Computed values

* MgCr₂Se₄ (space group Fd3̄m, cubic): HSE06 hybrid DFT calculated band gap 1.59 eV
* Os₂Ge₃ (space group P4̄c2, tetragonal): HSE06 hybrid DFT volume 15.3 Å³/atom; vs experimental value: volume 15.02 Å³/atom (diffraction)
* LiMnFeO4 (space group Imma): the RPA on the spins' coupling (on r2SCAN+U's orbitals) lead of parallel spins by the RPA -35 meV per magnetic atom
* Mn₃Zn₅ (space group Cmmm, orthorhombic): r2SCAN meta-GGA shear modulus 43 GPa, Young's modulus 111 GPa
* CdZnTe₂ (space group P4̄m2, tetragonal): HSE06+D3 net magnetic moment 0.00 μB/atom
* PrMg₂Ni (space group Cmcm, orthorhombic): r2SCAN meta-GGA shear modulus 26 GPa, Young's modulus 66 GPa
* KAl₃Si₃O₁₀(OH)₂ (space group Cc, monoclinic): r2SCAN meta-GGA net magnetic moment 0.00 μB/atom
* Ti₂Ta₃W (space group P1̄, triclinic): r2SCAN meta-GGA shear modulus 68 GPa, Young's modulus 182 GPa
* Fe₅Co (space group Cmmm, orthorhombic): r2SCAN meta-GGA volume 11.6 Å³/atom
* AgBiBr₄ (space group P2/m, monoclinic): AFQMC on cohesion (against r2SCAN+rVV10) correction by AFQMC to the cohesive energy -0.06 eV per atom
* spinel MnFe2O4 (space group Fd-3m): DFT (HSE06) band gap of the HSE06 run from which G0W0 starts 1.62 eV
* Li₂CdGeSe₄ (space group I4̄, tetragonal): r2SCAN meta-GGA bulk modulus 35 GPa
* UMg₃Ni₈ (space group R3m, rhombohedral): r2SCAN meta-GGA volume 13.3 Å³/atom
* Ba₂MgTe₃ (space group Pnma, orthorhombic): r2SCAN meta-GGA density 4.97 g/cm³, energy above competing phases 6 meV/atom, cohesive energy 3.86 eV/atom
* Au2Bi (space group Fd-3m), (331) surface: r2SCAN+D4 surface energy 0.94 J/m2
* TaRhSn (space group F-43m): evGW0 from r2SCAN least direct gap by evGW0 1.86 eV
* LaGdO₂ (space group R3̄m, rhombohedral): r2SCAN+rVV10 bulk modulus 131 GPa
* Os2Si3 (space group P-4c2): HSE06 hybrid DFT volume 13.9 Å³/atom; vs experimental value: volume 13.75 Å³/atom (diffraction)
* Dy₃Ir₇B₂ (space group R3̄m, rhombohedral): r2SCAN meta-GGA (remark: 4f levels left out) calculated band gap 0.00 eV
* Ba₈As₅H (space group C2, monoclinic): r2SCAN meta-GGA formation energy -1.26 eV/atom
* ZnSnAsP (space group I212121): a photovoltaic cell's simulation (drift-diffusion, with HSE06's gap and AMSET on r2SCAN's bands) cell efficiency under the laser at 520 nm 29.2 %, fill factor under the laser at 520 nm 82 %, short-circuit current per watt under the laser at 520 nm 407 mA/W, open-circuit voltage under the laser at 520 nm 0.88 V
* ThCu₂Sn (space group P6₃/mmc, hexagonal), (101̄2) surface plane: r2SCAN meta-GGA surface energy 1.34 J/m2
* Sr₂CuF₆ (space group Cmce, orthorhombic): r2SCAN+U calculated least direct gap 4.19 eV
* Mn₁₁Pd₂₁ (space group P4/mmm, tetragonal): r2SCAN meta-GGA volume 14.8 Å³/atom
* Mg₃MoN₄ (space group Pmn2₁, orthorhombic), ion: Mg, by: vacancy, directions: 1: a learned potential (on structures that it relaxed and DFT didn't) migration barrier for Mg by vacancies along the easiest path, by a learned potential 1.38 eV
* Mn₅SiB₂ (space group I4/mcm, tetragonal): r2SCAN+DMFT at 600 K with a fixed double counting, paramagnetic paramagnet's gap by DMFT 0.0 eV, largest instantaneous local moment along one axis by DMFT 2.23 μB, paramagnet's largest lasting local moment along one axis by DMFT 1.28 μB; vs experimental value: band gap 0 eV (metallic, no gap)
* cubic CaTiO3 (space group Pm-3m): HSE06, on r2SCAN's cells HSE06 gap's slope with pressure 12.1 meV per GPa, HSE06 gap's slope with the logarithm of the volume -2.35 eV
* Mg3GaN (space group Pm-3m), (310) surface: r2SCAN meta-GGA surface energy 1.12 J/m2
* Mn₂Fe₃W(PO₄)₆ (space group R3, rhombohedral): r2SCAN+U formation energy -2.29 eV/atom
* AlTiN₂ (space group R3̄m, rhombohedral): r2SCAN meta-GGA shear modulus 209 GPa, Young's modulus 502 GPa; vs experimental value: Ti0.5Al0.5N (alloy): Young's modulus 450 GPa (film, sputtered coating, approximate value, residual stress -1.5 GPa)
* CuNi₃O₆ (space group Cmmm, orthorhombic): r2SCAN meta-GGA formation energy -0.94 eV/atom
* HfPdAs (space group P6̄2m, hexagonal), (303̄2) surface plane: r2SCAN meta-GGA surface energy 1.17 J/m2